Computed values

Compound  Symmetry  System  Functional  Remark  Result  measured
Mg$_{8}$TiSi$_{3}$O$_{16}$  Pm  -  PBEsol  -  theoretical smallest direct gap 4.585 eV  -
Ag$_{12}$In$_{3}$Bi  Im-3m  uniaxial [001] strain of -3.6%, laterally clamped  PET-OMAD-S (machine-learned potential)  -  strain energy per atom 8.491 meV/atom; uniaxial stress σ (positive in tension) -4.275 GPa  -
CoPtNiSi₃ (cobalt platinum nickel silicide)  Pmm2  uniaxial strain ∥ [100]: -2.4%  r²SCAN+rVV10  -  average DOS within approximately ±0.2 eV of the Fermi level 0.521 states/eV per atom; strain energy per atom 1.089 meV/atom; uniaxial stress σ (positive in tension) -0.686 GPa  -
TaPt$_{5}$  C2/m  -  r²SCAN  -  mean atomic volume 15.5 A^3/atom  -
BaCdBiH  P4/nmm  -  SevenNet-l3i5 (machine-learned potential)  -  lowest q = 0 optical phonon frequency ν$_{opt}$ (minus sign if imaginary) 20.38 cm^-1  -
Cd$_{5}$Al$_{2}$  I4/mmm  2.5 GPa  r²SCAN  -  mean atomic volume 20.4 A^3/atom  -
Pt$_{3}$Al  Cmmm  -  HSE06  doubtful: it includes the strain energy of another functional's geometry  formation energy from the elements -0.73 eV per atom  Pt3Al (P4/mbm): formation enthalpy = -280 kJ/mol (quoted from the de Boer 1988 and Pretorius 1991 compilations)
GdAg$_{2}$In  Fm-3m  [110]–[001] shear strain: +4.5%  HISS  -  theoretical E$_{g}$ 0.00 eV  -
Ga$_{3}$B$_{3}$As$_{4}$P$_{2}$  P3m1  -  PBEsol+D3(BJ)  doubtful: it includes the strain energy of another functional's geometry  formation energy from the elements 0.05 eV per atom  -
In4Ga2Sb3As3  P-4m2  -  r²SCAN  -  G$_{VRH}$ 28.00 GPa; Hill-averaged Young's modulus 71.38 GPa; elastic tensor component C$_{11}$ 94.17 GPa; elastic tensor component C$_{12}$ 23.40 GPa; elastic tensor component C$_{13}$ 39.98 GPa; elastic tensor component C$_{33}$ 80.33 GPa  -
TiCo$_{4}$Cu  F-43m  -  PBEsol  -  lowest q = 0 optical phonon frequency ν$_{opt}$ (minus sign if imaginary) 121.2 cm^-1  -
BaAl$_{2}$Zr$_{2}$O$_{8}$  P-3  -  HSEsol  -  theoretical E$_{g}$ 5.71 eV  -
MoSSe  Pm  -  r²SCAN+D3(BJ)  -  formation energy from the elements -0.90 eV per atom  -
SrLu$_{2}$HfO$_{6}$  R-3  constrained to the SrLa$_{2}$HfO$_{6}$ lattice  r²SCAN  -  theoretical E$_{g}$ 3.72 eV  -
Pd$_{9}$NiSb$_{2}$  P4/mmm  -  r²SCAN  -  mean atomic volume 15.6 A^3/atom  -
ordered Sb$_{2}$Se$_{1.25}$S$_{0.25}$Te$_{1.5}$  Cm  -1.5% [100] uniaxial strain  MACE-MPA-0+D3(BJ) (machine-learned potential)  -  mean atomic volume 28.3 A^3/atom  -